First-principles data

GGA-PBEsol run on GaAl₂P₂Sb (P3m1, No. 156) finished: volume = 23.0 Å³ per atom
DFT-LDA run on HfZrSi₂O₈ (I4̄m2, No. 119) finished: volume = 10.5 Å³ per atom
DFT-LDA run on B2 CoGa, fixed CoAl cell finished: magnetic moment = 0.00 μB per atom
GFN1-xTB (tight binding) run on zinc-blende boron phosphide (F4̄3m, No. 216), at 20 gigapascals finished: computed smallest direct gap = 3.276 eV; vs measured: BP (F-43m): smallest direct gap 4.25 eV (film, photo- and electroreflectance)
r2SCAN meta-GGA run on strontium copper phosphide (SrCuP) (P6₃/mmc, No. 194) finished: density of states within about 0.2 eV of the Fermi level = 0.072 states/eV per atom
GGA-PBE run on tin tungsten oxide (Sn₃WO₈) (Immm, No. 71) finished: formation energy = -1.63 eV per atom
CHGNet 0.3.0 (machine-learned potential) run on Si2GeSn (P-4m2), +2% biaxial strain in the (001) plane finished: energy relative to the unstrained cell = 2.788 meV/atom, mean in-plane stress, positive in tension = 0.795 GPa
DFT-LDA run on Pd (Fm-3m) finished: density of states within about 0.2 eV of the Fermi level = 2.067 states/eV per atom, mean Fermi velocity = 3.048 10⁵ m/s
GGA-PBEsol run on AlBN2 (P3m1), -2.4% biaxial strain in the (10-10) plane finished: volume = 8.0 Å³ per atom
GGA-PBE run on alpha-lithium oxide finished: longitudinal speed of sound in a polycrystal = 9.287 km/s, transverse speed of sound in a polycrystal = 5.850 km/s, elastic Debye temperature = 948.6 K
RPBE run on ordered Ti₀.₅Zr₀.₅Ni (Fm3̄m, No. 225), fixed TiNi₂Al cell finished: density of states within about 0.2 eV of the Fermi level = 1.185 states/eV per atom, mean Fermi velocity = 3.404 10⁵ m/s, largest spin moment on one atom = 0.000 μB
vdW-DF-C09 run on cubic titanium carbide finished: formation energy = -1.03 eV per atom; vs measured: formation enthalpy -179.6 kJ/mol, or -0.9307 eV/atom (B1, 298 K)